| Formula | Space group | Case | Method | Total magnetic moment per atom [Bohr magnetons per atom] | observed |
|---|---|---|---|---|---|
| CrN | P63/mmc | on the lattice of MoN | r²SCAN | 1.5 | - |
| Ta5Cr3Al2C6 | P3m1, #156 | (0001)-plane biaxial strain: +3% | GGA-PBEsol | 0.3 | - |
| CsYNiF6 | Imma, #74 | - | PBE+U | 0.0 | - |
| VRuO3 | R3c, #161 | - | r²SCAN | 0.2 | - |
| Hf2ZrVSe8 | P-3m1, #164 | (0001)-plane biaxial strain: +2% | revPBE | 0.1 | - |
| Fe2CoGa | P4/mmm, #123 | - | revPBE | 1.5 | Fe2CoGa (L2_1, Fm-3m): saturation moment per atom 1.27 μB |
| CdMnSSe | Cm, #8 | - | r²SCAN | 0.0 | - |
| Fe2NiB3 | Cmcm, #63 | - | DFT-LDA | 0.2 | - |
| MgCoSiO4 | Pnma | - | r²SCAN | 0.0 | - |
| CsCoCl3 | P63/mmc, #194 | antiferromagnetic order between adjacent (0001) planes | GGA-PBE | 0.0 | - |
| ZrTi3VN5 | I4mm, #107 | - | AM05 | 0.0 | - |
| β-FeB | - | ferromagnetic configuration | DFT-LDA | 0.6 | FeB (Pnma): saturation moment per atom 0.549 μB (powder, magnetometry) |